Simulation summary

GGA-PBEsol run on BaMg2Tl (space group Fm-3m), (110) surface, 8.1 Å film finished: mean nearest-neighbour (NN) spacing = 3.247 Å, film thickness measured between the outermost atomic centers = 6.165 Å, shortest interatomic distance = 3.175 Å
PET-OMat-S (machine-learned potential) run on C1 Cr1 N1 Zr1 (space group P3m1), (112̄0)-oriented surface, 9.1 Å film finished: surface energy = 0.99 J/m²
GGA-PBE run on TiPt2TeSSe4, sheet finished: mixing energy relative to isostructural TiPt₂S₂Se₄ and TiPt₂Te₂Se₄ sheets = 36.10 meV atom⁻¹
PET-MAD-S 1.6 (machine-learned potential) run on In2GaAl3P6 (space group Cm) finished: ΔH_f = -0.56 eV/atom
r²SCAN run on magnesium zinc oxide Mg₃Zn₂O₅ (space group I4/mmm), magnesium-site cadmium (site 1 of 2), 1 in 15 finished: energy of substitution = 4.13 eV
PBE+D3(BJ) run on Al4PSbAs2 (space group I-4) (remark: doubtful: it includes the strain energy of another functional's geometry) finished: ΔH_mix relative to Al₄PAs₃ (I4̄2m) and Al₄PSb₃ (I4̄2m) = 17.61 meV atom⁻¹
GGA-PBEsol run on Ge1 Si5 W3 (space group Fmm2), (010)-oriented surface, 13.7 Å film finished: surface energy = 2.60 J/m²
GGA-PBE run on Al1 As3 B1 Ga1 (space group P3m1), (112̄0)-oriented surface, 9.6 Å film finished: valence band maximum below the vacuum level = 4.96 eV
PBEsol+D3 run on zincblende silicon carbide, (110)-oriented surface, 12.4 Å film, hydrogen-capped (remark: doubtful: it includes the strain energy of another functional's geometry) finished: surface energy γ relative to the bulk crystal and gas-phase H₂ = 0.036 J/m²
HSE run on Ge2 S1 Se1, atomically thin sheet (remark: doubtful: it includes the strain energy of another functional's geometry) finished: mixing energy relative to isostructural GeSe and GeS sheets = -1.811 meV atom⁻¹
GGA-PBEsol run on Al3 As2 Ga3 Sb4 (space group Cm), antimony-site tin (site 4 of 4), 25% Sn finished: lattice parameter along the a axis = 22.22 Å, cell parameter along the b axis = 4.195 Å, c = 7.314 Å, mean distance between the dopant and its 4 nearest neighbours = 2.624 Å, change in average atomic volume = -0.106 %
GGA-PBE run on yttrium scandium indium nitride Y₂ScInN₄ (space group I4̄m2), (100)-oriented surface, 9.6 Å film finished: mean nearest-neighbour (NN) spacing = 2.272 Å, film thickness measured between the outermost atomic centers = 7.326 Å, shortest interatomic distance = 2.149 Å
GGA-PBE run on Cd3 S1 Se1 Te1 (space group Imm2), (010)-oriented surface, 8.9 Å film finished: surface energy = 0.24 J/m²
GGA-PBEsol run on LuLaTe6, Se substituting for Te (next to 1 La and 4 Lu) in a sheet, under +2.4% of biaxial strain in its plane, 8.33% Se finished: near-Fermi-level density of states (DOS, window half-width ≈ 0.4 eV) = 0.295 states/eV per atom
GGA-PBEsol run on barium hafnium tin oxide Ba₃Hf₂SnO₉ (space group P4/mmm), oxygen-site nitrogen (site 2 of 4), 11.1% N finished: calculated largest energy gap near the Fermi level = 2.122 eV, calculated electronic gap between occupied and empty levels = 0.000 eV
GGA-PBE run on TiTaRe₂ intermetallic (space group Fm3̄m), neutral titanium-on-tantalum antisite, 32-atom cell finished: near-Fermi-level density of states (DOS, window half-width ≈ 0.4 eV) = 0.577 states/eV per atom
GGA-PBE run on cadmium zinc oxide CdZnO₂ (space group Cm), neutral cadmium vacancy, under +3% of biaxial strain in the (10-10) plane (on the ordered crystal's own axes), 36-atom cell finished: calculated electronic gap between occupied and empty levels = 0.000 eV
PBE+D3(BJ) run on lithium bismuth chloride LiBiCl₄ (space group C2/m), atomically thin sheet, 3 layers finished: cleavage energy = 0.19 J/m²
GGA-PBEsol run on NaLuS₂ (sodium lutetium sulfide) (space group R3̄m), sulfur-site arsenic, 1 in 14 finished: energy of substitution = 3.43 eV
GGA-PBE run on Ta2VB6 (space group R-3m), Mo substituting for V, 1 in 4 finished: lattice parameter along the a axis = 5.319 Å, c = 9.811 Å, mean distance between the dopant and its 12 nearest neighbours = 2.433 Å, change in average atomic volume = 0.751 %
HSE06@PBE run on wurtzite gallium(III) arsenide finished: calculated energy band gap = 1.21 eV [experiment: GaAs (phase not stated): band gap 1.43 eV (E0 gap)]
WC run on Pd2GeSi (space group Pmn21) finished: near-Fermi-level density of states (DOS, window half-width ≈ 0.2 eV) = 0.241 states/eV per atom
r²SCAN+D3(BJ) run on hafnium titanium selenide Hf₂TiSe₆ (space group C2/m), atomically thin sheet, 1 layer finished: calculated energy band gap = 0.37 eV
r²SCAN run on Fe₃Pt₃Pd₂Ni₄ intermetallic (space group Pmm2) finished: near-Fermi-level density of states (DOS, window half-width ≈ 0.4 eV) = 0.689 states/eV per atom, spin polarisation in the vicinity of the Fermi level = -49.34 %, highest spin magnetic moment among all atomic sites = 3.443 Bohr magnetons
r²SCAN+rVV10 run on Mg4I3Br5, S substituting for I (site 2 of 3) in a sheet, 11.1% S finished: conduction band minimum below the vacuum level = 5.69 eV
MACE-MPA-0 (machine-learned potential) run on brookite titania (space group Pbca) finished: ΔH_f = -3.19 eV/atom [experiment: formation enthalpy -941.8 kJ/mol (brookite, 298 K)]
GGA-PBE run on cobalt nickel silicide CoNiSi₄ (space group R3̄m), silicon-site copper (10-fold site), 1 in 16 finished: near-Fermi-level density of states (DOS, window half-width ≈ 0.4 eV) = 0.313 states/eV per atom
r²SCAN run on lanthanum iridium silicide LaIrSi₃ (space group I4mm) finished: lattice parameter along the a axis = 4.287 Å, c = 9.868 Å [experiment: a = 4.278, c = 9.831 Å (BaNiSn3-type tetragonal, 300 K, powder neutron diffraction)]
PET-OMAD-S (machine-learned potential) run on barium zinc bismuth antimonide Ba₄Zn₂Bi₃Sb (space group Cm) finished: Hill shear modulus = 15.06 GPa, Hill-averaged Young's modulus = 38.57 GPa, maximum phonon frequency at Γ (simulation cell) = 157.2 1/cm, ΔH_mix relative to Ba₂ZnBi₂ (Ibam) and Ba₂ZnSb₂ (Ibam) = 0.851 meV atom⁻¹
PET-OMat-S (machine-learned potential) run on platinum nickel germanide PtNiGe₂ (space group Pmn2₁), (100)-oriented surface, 7.3 Å film finished: surface energy = 1.12 J/m²
HSE run on Ge1 O4 Sn1 (space group P2₁/c), (001)-oriented surface, 10.2 Å film finished: conduction band minimum below the vacuum level = 5.99 eV
GGA-PBEsol run on Ni₃Sn₄ intermetallic (space group C2/m), (001)-oriented surface, 5.0 Å film finished: work function = 4.42 eV